DD-RSH-CAM gives cubic cesium strontium tin chloride (Cs2SrSnCl6) (Fm-3m) a computed minimum direct band gap of 5.823 eV.
DFT-LDA predicts that monoclinic magnesium lanthanum titanium oxide (MgLa2TiO6) (C2/m) has a computed minimum direct band gap of 3.260 eV.
r2SCANh gives tetragonal LaMgNS (P4/mmm) a computed minimum direct band gap of 1.285 eV.
GGA-PBEsol predicts that Li2PdH6 (Fm-3m) has a computed minimum direct band gap of 3.651 eV.
HISS predicts that tetragonal Cu2LaLuO2Se2 (P4mm) (on the lattice of LaLuCu2O2Te2) has a computed minimum direct band gap of 2.077 eV.
TPSS predicts that rhombohedral BrCsI2 (R-3m) has a computed minimum direct band gap of 1.869 eV.
B1WC gives orthorhombic scandium gallium aluminum nitride (ScGaAlN3) (Imm2) a computed minimum direct band gap of 3.251 eV.
SCAN gives triclinic Ge2PbSi8Sn (P1) (-1.2% biaxial strain in the (010) plane) a computed minimum direct band gap of 0.700 eV.
HSE06 hybrid DFT gives trigonal Ge2SSnTe2 (P3m1) (at 4 GPa) a computed minimum direct band gap of 0.532 eV.
DFT-LDA predicts that cubic Br3SbSr3 (Pm-3m) has a computed minimum direct band gap of 1.431 eV.
TASK gives AlBPSb (P3m1) a computed minimum direct band gap of 1.660 eV.
GGA-PBEsol predicts that Cs2PbClBr5 (I4mm) has a computed minimum direct band gap of 0.266 eV.
r2SCAN+D3(BJ)-ATM+SOC predicts that CsRb2KH4 (Cmmm) has a computed minimum direct band gap of 2.958 eV.
r2SCAN meta-GGA gives Cs2PbBr4 (C2/m) (-1% biaxial strain in the (010) plane) a computed minimum direct band gap of 3.371 eV.
evGW@r2SCAN gives Ge5Si3 (P-43m) a computed minimum direct band gap of 1.112 eV.
GGA-PBEsol predicts that orthorhombic Al2InNP2 (Imm2) has a computed minimum direct band gap of 0.844 eV.
B1WC gives trigonal indium gallium phosphide (In3GaP4) (P3m1) a computed minimum direct band gap of 1.311 eV. Experimentally, In0.75Ga0.25P (P63mc) has a band gap of 1.6 eV (nanostructure, 10 K, photoluminescence assigned to band-to-band emission).
MS2 gives orthorhombic silver titanium selenide (Ag2TiSe3) (Imm2) a computed minimum direct band gap of 1.197 eV.
HSE06 hybrid DFT gives monoclinic Cd4SSeTe3Zn (Cm) a computed minimum direct band gap of 1.274 eV.
HSE06 hybrid DFT gives orthorhombic calcium tin fluoride (Ca3SnF2) (Cmcm) (+1.6% biaxial strain in the (001) plane) a computed minimum direct band gap of 1.566 eV.
GLLB-SC gives cubic Mg2GeO4 (magnesium orthogermanate) (Fd-3m) (+1% biaxial strain in the (001) plane) a computed minimum direct band gap of 6.089 eV. As measured, Mg2GeO4 (spinel, Fd-3m) has an optical gap of 5.1 eV (film, spectroscopic ellipsometry).
HSE06+D3(BJ) predicts that trigonal GeS6TiZr (P3m1) has a computed minimum direct band gap of 1.271 eV, a mh* (harmonic average over directions) of 0.525 m₀, a polycrystalline shear modulus in the Voigt-Reuss-Hill approximation of 34.43 GPa, a Young's modulus (Voigt–Reuss–Hill average) of 83.39 GPa, an elastic tensor component C11 of 163.3 GPa and an elastic tensor component C12 of 38.57 GPa.
DFT-LDA gives monoclinic strontium zinc arsenide (SrZnAs) (C2/m) a computed minimum direct band gap of 0.730 eV.
DD-RSH-CAM gives rhombohedral sodium lithium bismuth chloride (NaLi2BiCl6) (R3) (on the lattice of NaLi2BiBr6) a computed minimum direct band gap of 6.720 eV.